First-principles data

1. monoclinic Cu2In2SeS3 (C2, #5): HSE06 calculated maximum gap around the Fermi energy 1.125 eV, calculated gap between the highest occupied and lowest unoccupied levels 1.125 eV [measured: CuInSe0.5S1.5 (alloy, I-42d): band gap = 1.33 eV (film, 295 K, optical transmission)]
2. orthorhombic HfZrO4 (hafnium zirconate) (Pmmn, #59), (100) face, 7.1 Å thick film: LDA mean nearest-neighbour distance 1.997 Å, film thickness measured between the outermost atomic centers 5.669 Å, shortest interatomic distance d_min 1.970 Å
3. rhombohedral ZnSiN2 (zinc silicon nitride) (R3m, #160), (11-20) face, 4.6 Å thick film: PBE mean nearest-neighbour distance 1.754 Å, film thickness measured between the outermost atomic centers 3.661 Å, shortest interatomic distance d_min 1.645 Å
4. (100) orthorhombic Ti8CN3 surface (Cmmm, #65), 3.5 Å thick film: PBEsol density of states within about 0.2 eV of the Fermi energy 1.024 states/eV per atom
5. rock-salt SnSe (Fm-3m), (001) surface, 8.9 Å film: PBE calculated minimum vertical band gap 0.243 eV [measured: bulk SnSe (orthorhombic layered Pmcn, Pnma): smallest direct gap = 1.05 eV (300 K, polarised white-light reflection/transmission)]
6. (001) cubic palladium diselenide surface, 12.5 Å thick film: PBEsol density of states within about 0.2 eV of the Fermi energy 0.453 states/eV per atom
7. L10 PdNi: RPBE incompressibility 158 GPa
8. trigonal In3P2As (P3m1, #156), point defect V_In (q = 0) (next to 1 As and 3 P), 24-atom supercell: PBEsol average nearest-neighbor outward relaxation at the defect site -0.284 Å, largest atomic shift in the host crystal 0.505 Å
9. monoclinic TiVSi4 (P2/c, #13), point defect Vac_Ti (q = 0), 24-atom supercell: LDA density of states within about 0.4 eV of the Fermi energy 0.345 states/eV per atom
10. reidite (ZrSiO4) (I41/a): PBEsol calculated bandgap 4.24 eV [measured: ZrSiO4 (body-centred tetragonal, I41/amd): band gap = 6.5 eV (approximate experimental value)]
11. (010) orthorhombic TiTa2NbO8 surface (Imm2, #44), 6.9 Å thick film: PBEsol mean nearest-neighbour distance 1.924 Å, film thickness measured between the outermost atomic centers 6.391 Å, shortest interatomic distance d_min 1.857 Å
12. orthorhombic ZnAs (zinc monoarsenide) (Pbca, #61): HSE06@PBE calculated minimum vertical band gap 1.192 eV